Simulation summary

AgCu2Sn [R3m] by r²SCAN → V/N 15.8 Å^3/atom
In3NPSb [P3m1] by revPBE+D3(BJ) → ΔE_f 0.18 eV per atom
ScGaN2 [P4/mmm], on the lattice of ScInN2 by PET-OMAD-S (machine-learned potential) → Voigt–Reuss–Hill shear modulus 88.94 GPa, E_Hill 209.4 GPa, elastic stiffness c11 288.1 GPa, elastic stiffness c12 -38.15 GPa, elastic stiffness c13 80.48 GPa, elastic stiffness c33 151.7 GPa
ScTlSe2 [R-3m] by PET-OMat-S (machine-learned potential) → ΔE_f -1.26 eV per atom
rock-salt GaAs by PET-OMat-S (machine-learned potential) → Voigt–Reuss–Hill shear modulus 18.95 GPa, E_Hill 51.42 GPa, energy difference ΔE with respect to the wurtzite phase 322.8 meV atom⁻¹; vs measured: GaAs (F-43m): shear modulus = 46.6 GPa, Young's modulus = 116 GPa
CSiO4 [P-3m1] by BLYP → effective mass of electrons 0.46 m0
rock-salt AgCl, +0.8% uniaxial strain along [001] by GGA-PBE → V/N 22.1 Å^3/atom; vs measured: unstrained AgCl (Fm-3m): volume = 21.33 Å³/atom (diffraction)
Bi2RuAlO6 [Fm-3m], at 2 GPa by DFT-LDA → electronic DOS in a window of about ±0.2 eV centered on the Fermi energy 0.451 states/eV per atom